Within DFT (PBEsol), AuCl (space group I4₁/amd, No. 141) is found to have a volume of 25 Å³ per atom.
Within DFT (LDA), SnPb₂Mg₂S₅ (space group R3m, No. 160) (at 4 GPa) is found to have a volume of 21 Å³ per atom.
TiNiPd2 (space group P4/mmm) (at 9 GPa) was studied in DFT (r2SCAN), where its volume equals 13 Å³ per atom.
wolframite-type TaScO₄ (+0.75% biaxial strain in the (010) plane) was studied in SevenNet-0 (machine-learned potential), where its volume equals 12 Å³ per atom.
Within hybrid DFT (HSE06), NiPdAg₃ (space group P2/m, No. 10) (at 4 GPa) (remark: doubtful) is found to have a volume of 16 Å³ per atom.
Within DFT (LDA), fluorite-type Al₂Pt (space group Fm-3m, No. 225) is found to have a volume of 17 Å³ per atom. Experimentally, Al2Pt (Fm-3m) has a volume of 17.20 Å³/atom (diffraction).
Within DFT (PBEsol), B1 PbS (-1% biaxial strain in the (111) plane) is found to have a volume of 25 Å³ per atom. When unstrained PbS (Fm-3m) is measured, the volume is 25.98 Å³/atom (200 K, diffraction).
Within r2SCAN+SOC, SrPdAl3 (space group Fmm2) is found to have a volume of 21 Å³ per atom.
LaCuOS (space group Cmme) was studied in MS0, where its volume equals 18 Å³ per atom. When LaCuOS (P4/nmm) is measured, the volume is 17.00 Å³/atom (diffraction).
VTl₃Se₃S (space group R3m, No. 160) was studied in DFT (PBEsol), where its volume equals 28 Å³ per atom.
ZnAgNaS₂ (space group P3m1, No. 156) was studied in hybrid DFT (HSE06), where its volume equals 20 Å³ per atom.
γ''-NbNi3 (space group I4/mmm) (-1% uniaxial strain along [001]) was studied in DFT (PBEsol), where its volume equals 12 Å³ per atom. In experiments on unstrained NbNi3 (I4/mmm), the volume is 12.14 Å³/atom (diffraction).